First-principles data

We ran r²SCAN0 on CaGeF6 (Fm-3m) and found that its theoretical band gap is 10.37 eV.
When TiPO₃F₃ (P1̄, #2) (NSP calculation) is calculated with r²SCAN+rVV10, the formation energy from the elements is -3.07 eV/atom.
We ran r2SCAN on InIr₃S₆ (P2, #3) and found that its elastic shear modulus is 76.8 GPa and its Young's modulus E is 196 GPa.
We ran r²SCAN+rVV10 on GeAs2Te4 (C2/m) and found that its formation energy from the elements is -0.01 eV/atom.
We ran HSE06+D3 on BiSeI (P3m1, #156) and found that its formation energy from the elements is -0.45 eV/atom. Experiment gives BiSeI (Pnma) a formation enthalpy of -103 kJ/mol, or -0.355 eV per atom (at 298 K, by electromotive force measurements).
When V₂H (P3̄m1, #164) is calculated with r2SCAN, the ρ_calc is 5.89 g/cm³, the signed distance to the hull of all other phases (positive above) is 182 meV atom⁻¹, the crystal binding energy relative to isolated atoms is 3.90 eV/atom and the DOS at the Fermi level is 1.04 per eV per atom.
When Tl₂CrBr₄ (Cmce, #64) is calculated with r²SCAN+rVV10 fit to orders, mean field, the MFA Curie temperature from a fit to different magnetic orderings is 717 K.
When Mg₂SnTe₄ (I4̄, #82) is calculated with PBE, the formation energy from the elements is -0.53 eV/atom.